When Ru2Ta3 (space group P4/mmm, #123) (-0.5% biaxial strain in the (100) plane) is calculated with GGA-PBEsol, the c is 15.60 Å, the ρ is 15.55 g/cm^3, the average distance from each atom to its closest neighbor is 2.737 Å, the shortest Ru–neighbor distance in the first coordination shell is 2.714 Å, the longest center-to-vertex distance in the Ru coordination polyhedron is 3.252 Å and the (100) out-of-plane strain is 1.039 %.
When kesterite-type CNTSe (+1% biaxial strain in the (110) plane) is calculated with GGA-PBEsol, the c is 11.30 Å, the ρ is 5.954 g/cm^3, the average distance from each atom to its closest neighbor is 2.357 Å, the shortest Sn–neighbor distance in the first coordination shell is 2.613 Å, the longest center-to-vertex distance in the Sn coordination polyhedron is 2.629 Å and the (110) out-of-plane strain is -1.225 %. Experiment gives unstrained Cu2NiSnSe4 (I-4) a = 5.665, c = 11.34 Å (powder X-ray diffraction).
When INNi3Sn2 (space group R3m, #160) (-1.5% uniaxial strain along [1-100]) is calculated with GGA-PBEsol, the c is 12.37 Å, the ρ is 7.763 g/cm^3, the average distance from each atom to its closest neighbor is 2.095 Å, the shortest Sn–neighbor distance in the first coordination shell is 2.259 Å, the longest center-to-vertex distance in the Sn coordination polyhedron is 2.726 Å and the strain averaged over the two transverse directions is 0.501 %.
When CTiW (space group P3m1, #156) (-2% biaxial strain in the (10-10) plane) is calculated with r²SCAN, the c is 4.724 Å, the ρ is 11.04 g/cm^3, the average distance from each atom to its closest neighbor is 2.097 Å, the shortest Ti–neighbor distance in the first coordination shell is 2.088 Å, the longest center-to-vertex distance in the Ti coordination polyhedron is 2.124 Å and the (10-10) out-of-plane strain is 1.529 %.
We ran GGA-PBE on rhombohedral perovskite potassium niobate (-2.4% uniaxial strain along [11-20]) and found that its c is 7.092 Å, its ρ is 4.464 g/cm^3, its average distance from each atom to its closest neighbor is 2.067 Å and its longest center-to-vertex distance in the O coordination polyhedron is 1.938 Å. In experiments on unstrained KNbO3 (distorted perovskite, Amm2), the density is 4.62 g/cm³.
When CdO2Sn (space group P4mm, #99) is calculated with PBE+D3(BJ) (remark: doubtful), the c is 4.326 Å.
We ran GGA-PBEsol on MgZnGe2O6 (space group R3) (-1.6% uniaxial strain along [11-20]) and found that its c is 13.89 Å, its ρ is 5.589 g/cm^3, its average distance from each atom to its closest neighbor is 1.901 Å, its shortest Ge–neighbor distance in the first coordination shell is 1.863 Å, its longest center-to-vertex distance in the Ge coordination polyhedron is 1.971 Å and its strain averaged over the two transverse directions is 0.485 %.
We ran PBE+D3(BJ) on BiO2TeY (space group I4mm, #107) (+2.4% uniaxial strain along [100]) and found that its c is 12.38 Å, its ρ is 7.766 g/cm^3, its average distance from each atom to its closest neighbor is 2.497 Å, its shortest Te–neighbor distance in the first coordination shell is 3.392 Å, its longest center-to-vertex distance in the Te coordination polyhedron is 4.293 Å and its strain averaged over the two transverse directions is -0.648 %.